DFT results

Measurements on Co (P63/mmc) find a = 2.507, c = 4.069 Å (X-ray diffraction). alpha-cobalt in No. 194 was studied in optB88-vdW, where its lattice parameter along the a axis equals 2.488 Å and its lattice constant c equals 4.018 Å.

Experiment gives As2S3 (P21/c) a = 4.263, b = 9.606, c = 12.184 Å (monoclinic alpha (orpiment), 300 K, P21/c setting, synchrotron powder XRD, on the paper's own axes). orpiment (arsenic(III) sulfide) was studied in HSE06, where its lattice parameter along the a axis equals 4.683 Å, its b lattice parameter equals 11.064 Å, its lattice constant c equals 12.065 Å and its unit cell parameter beta equals 112.49 °.

When Cu2CoSnS4 (I-42m) is measured, a = 5.396, c = 10.789 Å (diffraction). Within LAK, stannite copper cobalt tin sulfide is found to have a lattice parameter along the a axis of 5.476 Å and a lattice constant c of 10.953 Å.

Experimentally, Ge3La5 (P63/mcm) has a = 8.96, c = 6.8 Å (hexagonal). Within revPBE+D3, Ge3La5 in No. 193 is found to have a lattice parameter along the a axis of 8.928 Å and a lattice constant c of 6.727 Å.

Experimentally, LaInO3 (Pnma) has a = 5.722 Å (orthorhombic perovskite, a, setting, on the paper's own axes). Within PBE, orthorhombic LaInO3 in Pnma is found to have a lattice parameter along the a axis of 6.006 Å, a b lattice parameter of 8.340 Å and a lattice constant c of 5.768 Å.

Experiment gives As (R-3m) a = 3.76, c = 10.555 Å (powder, 298 K). gray arsenic in No. 166 was studied in r2SCAN0 (remark: it relaxed far from the starting structure), where its lattice parameter along the a axis equals 3.560 Å and its lattice constant c equals 15.578 Å.

In experiments on Ba2GaSe4 (P21/c), a = 13.239, b = 6.431, c = 20.643 Å (single crystal, single-crystal X-ray diffraction, on the paper's own axes). Within optB86b-vdW, Ba2GaSe4 in No. 14 is found to have a lattice parameter along the a axis of 13.232 Å, a b lattice parameter of 6.438 Å, a lattice constant c of 20.570 Å and a unit cell parameter beta of 104.46 °.

When PrScO3 (Pnma) is measured, a = 5.78, b = 8.025, c = 5.608 Å (298 K, diffraction, on the paper's own axes). Within r2SCAN, orthorhombic praseodymium scandate is found to have a lattice parameter along the a axis of 5.806 Å, a b lattice parameter of 8.051 Å and a lattice constant c of 5.613 Å.